DFT results

KMgTeI (space group P3m1, #156)
functional: PET-OMAD-S (machine-learned potential)
stiffness matrix element C44: 4.78 GPa
VRH Poisson's ratio: 0.342
polycrystalline longitudinal elastic wave velocity vl: 2.947 km s⁻¹
transverse sound velocity vt of the polycrystalline aggregate: 1.445 km s⁻¹
Debye temperature ΘD from the average sound velocity: 144.7 K

RbLiBr2 (space group Immm)
functional: WC
remark: doubtful: it includes the strain energy of another functional's geometry
E_form: -1.75 eV/atom

Ga2Se5 (space group I4/m)
functional: PBEsol+D3(BJ)
me*: 0.22 m_e

LaPd2Al (space group Pmmn), on the lattice of SrPd2Al
functional: N12
remark: doubtful
mean density of states in a window of roughly ±0.2 eV centred on EF: 0.730 states/eV per atom

Ag₂ScF₅ (space group Immm, #71), 1.5 GPa
functional: PET-OMAD-S (machine-learned potential)
mean atomic volume: 13.9 Å^3/atom

WMo₈ (space group I4/mmm, #139), biaxial ε∥ = +3.6%, (100) plane
functional: HSE
mean density of states in a window of roughly ±0.2 eV centred on EF: 0.448 states/eV per atom
strain energy per atom: 71.13 meV per atom
mean in-plane stress (negative in compression): 19.23 GPa

GaSc₃AlN₅ (space group P1, #1)
functional: PET-MAD-S 1.6 (machine-learned potential)
bulk elastic modulus: 159 GPa

SrPd₂Sn₂ (space group I4/mmm, #139)
functional: r²SCAN
E_form: -0.73 eV/atom

InBN2 (space group P-4m2)
functional: GGA-PBEsol
bulk elastic modulus: 220 GPa

SrMgS2O8 (space group P-3m1)
functional: RS-DDH
calculated energy gap: 9.95 eV

PdAs2 (space group C2/c)
functional: EV93
me*: 0.14 m_e

CdIn₂S₄ (space group I4/m, #87)
functional: N12-SX
calculated energy gap: 2.56 eV
experimental value: CdIn2S4 (Fd-3m): band gap = 2.2 eV (single crystal, 0 K, electrical measurements)

CdZn5S4Se2 (space group P3m1), +1.12% shear strain between [11-20] and [1-100]
functional: HSE
lowest q = 0 optical phonon frequency ν_opt (minus sign if imaginary): 30.96 cm⁻¹

KSnS₃ (space group P1̄, #2)
functional: WC
me*: 0.59 m_e

CuAu₃I₄ (space group P4̄3m, #215)
functional: rSCAN
formation energy referenced to the F4̄3m phases of CuI and AuI: 3.316 meV per atom

CuAg₂Al₃O₆ (space group C2/m, #12)
functional: r²SCAN
bulk elastic modulus: 179 GPa

SrRhSi₃ (space group I4mm, #107)
functional: HSE
mean density of states in a window of roughly ±0.2 eV centred on EF: 0.309 states/eV per atom

HfTiB4 (space group P6/mmm), 1 + 1 superlattice
functional: GGA-PBEsol
remark: doubtful: two programs disagree under PBEsol
ρab (phonon-limited, 300 K): 5.052 micro-ohm cm
phonon-limited resistivity along the c axis at room temperature: 7.624 micro-ohm cm
λe-ph: 0.112

LaHBr₂ (space group R3m, #160)
functional: RPA@r²SCAN
E_form: -1.84 eV/atom

ordered In₀.₇₅Ga₀.₂₅Sb (space group P4̄m2, #115)
functional: DFT-LDA
lowest q = 0 optical phonon frequency ν_opt (minus sign if imaginary): 35.60 cm⁻¹

Li₂AlF₅ (space group P4/mmm, #123)
functional: MS0
mean atomic volume: 12.1 Å^3/atom

YPdCu₄ (space group R3m, #160)
functional: HSE
calculated energy gap: 0.00 eV

CsCl-type PdIn, under uniaxial strain of +0.8% in the [110] direction
functional: GGA-PBEsol
mean atomic volume: 17.1 Å^3/atom

HgN₂ (space group C2/m, #12)
functional: r²SCAN
remark: without LO-TO splitting
ω_max(Γ): 2479 cm⁻¹

W₂Cu (space group P3̄m1, #164)
functional: BEEF-vdW
E_form: 0.33 eV/atom

ScNb₂Si (space group P4/mmm, #123), keeping the ScNb₂Al lattice
functional: BEEF-vdW
remark: doubtful
average Fermi velocity: 2.776 10⁵ m/s

InNbO₄ (space group Pnc2, #30), biaxial ε∥ = -2.4%, (001) plane
functional: r²SCAN
length of lattice vector a: 5.075 Å
lattice parameter b: 4.715 Å
lattice parameter c: 5.971 Å
crystal density: 6.316 g/cc
mean nearest-neighbour distance: 1.929 Å
shortest O–X distance (X in the first shell): 1.867 Å

LaZn4Ag2 (space group I4/mmm)
functional: r²SCAN
mean density of states in a window of roughly ±0.2 eV centred on EF: 0.278 states/eV per atom

Cd₂GeSiAs₄ (space group I4̄2m, #121)
functional: GGA-PBEsol
mean density of states in a window of roughly ±0.2 eV centred on EF: 0.181 states/eV per atom

K₂AgSb (space group Cmcm, #63), -2.25% [100] uniaxial strain, lateral dimensions fixed
functional: GGA-PBEsol
lowest q = 0 optical phonon frequency ν_opt (minus sign if imaginary): 58.68 cm⁻¹

rock-salt BaTe (space group Fm3̄m, #225), (110) plane strained biaxially by +3%, remaining dimensions unchanged
functional: HSE06@PBE
calculated energy gap: 2.23 eV

InAl₄PAs₄ (space group Imm2, #44)
functional: r²SCAN+SOC
E_form: -0.59 eV/atom